DFT results

1. C32H36N2 (P-1): r²SCAN+rVV10 V/N 8.4 Å3/atom
2. V3Zn3C (vanadium zinc carbide) (Fd-3m): DFT (r2SCAN) V/N 12.2 Å3/atom
3. KBrO4 (Pnma): DFT (r2SCAN) V/N 16.4 Å3/atom; vs lab value: volume 16.50 Å³/atom (diffraction)
4. BaSn3S4 (barium tin sulfide) (Cmcm): r²SCAN+rVV10 V/N 28.0 Å3/atom